Calculated properties

Task: estimate the MACE-MPA-0 (machine-learned potential) result for TiTaSi₂ (space group #123) (remark: without LO-TO splitting).
Answer: highest Γ-point phonon frequency 308 1/cm

Q: What does LDA give for niobium iron antimonide half-Heusler (remark: without LO-TO splitting)?
A: The highest Γ-point phonon frequency is 276 1/cm.

Q: What does PBEsol give for B2 YRh (space group #221) (remark: without LO-TO splitting)?
A: The highest Γ-point phonon frequency is 145 1/cm.

Task: estimate the PBEsol+D3 result for hexagonal trilithium phosphide (+2% biaxial strain in the (0001) plane, other dimensions held) (remark: without LO-TO splitting).
Answer: highest Γ-point phonon frequency 506 1/cm

Q: What does PET-OMat-S (machine-learned potential) give for palladium monosulfide (space group #194) (on the lattice of NiS) (remark: without LO-TO splitting)?
A: The highest Γ-point phonon frequency is 322 1/cm.
When unstrained PdS (tetragonal PdS, P42/m) is measured, the highest zone-centre phonon is 400.1 cm⁻¹ (ceramic, 10 K, Raman scattering).

Q: What does PET-OMat-S (machine-learned potential) give for VFeP (space group #216) (remark: without LO-TO splitting)?
A: The highest Γ-point phonon frequency is 365 1/cm.

Q: What does PBEsol give for YScAl2N4 (space group R-3m) (remark: without LO-TO splitting)?
A: The highest Γ-point phonon frequency is 710 1/cm.

Task: estimate the LDA result for HgF2 (space group Fm-3m) (remark: without LO-TO splitting).
Answer: highest Γ-point phonon frequency 244 1/cm